Calculations on hcp Rh (space group P63/mmc, #194) (under uniaxial strain of +0.5% in the [0001] direction) with MEAM (force field) yield an average volume per atom of 13.8 Å3/atom. Experiment gives unstrained Rh (Fm-3m) a volume of 13.75 Å³/atom (diffraction).
Calculations on orthorhombic Mo3W4Ta (space group Cmmm, #65) (under uniaxial strain of +2% in the [010] direction) with r2SCAN meta-GGA yield an average volume per atom of 16.2 Å3/atom.
Calculations on rhombohedral TiBaO3 (+2.4% isotropic strain within the (0001) plane) with DFT (PBE) yield an average volume per atom of 13.9 Å3/atom. Measurements on unstrained TiBaO3 (R3m) find a volume of 12.84 Å³/atom (diffraction).
With DFT (PBE), we obtain for monoclinic Ni3PdSi4 (space group Pm, #6) (under uniaxial strain of +1% in the [100] direction) an average volume per atom of 13.0 Å3/atom.
With DFT-LDA, we obtain for PbCdSeTe (space group R3m) an average volume per atom of 27.1 Å3/atom.
Calculations on orthorhombic SnZnLa (space group Ima2, #46) with AM05 yield an average volume per atom of 25.0 Å3/atom.
Calculations on hexagonal Co6WTa (space group P-6m2, #187) with PET-OMat-S (machine-learned potential) yield an average volume per atom of 11.8 Å3/atom.
With PBE+D3(BJ), we obtain for trigonal ScB5N6 (space group P3m1, #156) an average volume per atom of 10.5 Å3/atom.
Calculations on KTiSn2O6 (space group Amm2) with DFT (PBEsol) yield an average volume per atom of 19.4 Å3/atom.
With DFT (PBE), we obtain for trigonal Ru2Mo2CN3 (space group P3m1, #156) (at 12 gigapascals) an average volume per atom of 10.0 Å3/atom.
With MEAM (force field), we obtain for Mn3Fe3Ni4 (space group P4/mmm) an average volume per atom of 11.7 Å3/atom.
Calculations on tetragonal WP2 (space group I4/mmm, #139) with DFT-LDA yield an average volume per atom of 13.2 Å3/atom. In the lab, WP2 (Cmc21) shows a volume of 14.64 Å³/atom (diffraction).
Calculations on YScN2 (space group P3m1) (+1% biaxial strain in the (0001) plane) with DFT (PBEsol) yield an average volume per atom of 12.9 Å3/atom.
Calculations on monoclinic PtHfSe4 (space group P2/m, #10) (-2% isotropic strain within the (100) plane) with PET-OMat-S+D3(BJ) (machine-learned potential) yield an average volume per atom of 22.2 Å3/atom.
Calculations on rhombohedral BiAgSeTe (space group R3m, #160) with MACE-MPA-0 (machine-learned potential) yield an average volume per atom of 34.1 Å3/atom.
With DFT (PBE), we obtain for trigonal TaSiC2 (space group P3m1, #156) (+1% isotropic strain within the (10-10) plane) an average volume per atom of 12.6 Å3/atom.
With r²SCAN+rVV10, we obtain for orthorhombic Ga2InN2Sb (space group Imm2, #44) an average volume per atom of 16.9 Å3/atom.
Calculations on orthorhombic ordered Ga2S1.5Te1.5 (space group Immm, #71) with DFT-LDA yield an average volume per atom of 21.0 Å3/atom.
With DFT (PBE), we obtain for trigonal ordered SnHg1.5Zn1.5S4 (space group P3m1, #156) an average volume per atom of 25.7 Å3/atom.
Calculations on Ga4AlAs3Sb2 (space group Cm) (+1.6% biaxial strain in the (001) plane) with SevenNet-l3i5 (machine-learned potential) yield an average volume per atom of 26.5 Å3/atom.
Calculations on cubic Au4ScY3 (space group Im-3m, #229) with PET-OMat-S (machine-learned potential) yield an average volume per atom of 22.5 Å3/atom.
Calculations on ScAg4 (space group I4/m) with DFT (PBEsol) yield an average volume per atom of 17.2 Å3/atom. Experiment gives it a volume of 17.58 Å³/atom (diffraction).
Calculations on monoclinic Al6WTi (space group C2/m, #12) (under uniaxial strain of +1.5% in the [010] direction) with r2SCAN meta-GGA yield an average volume per atom of 15.2 Å3/atom.
Calculations on monoclinic Mo4NbTi (space group P2/m, #10) (at 3 gigapascals) with PET-OMAD-S (machine-learned potential) yield an average volume per atom of 15.4 Å3/atom.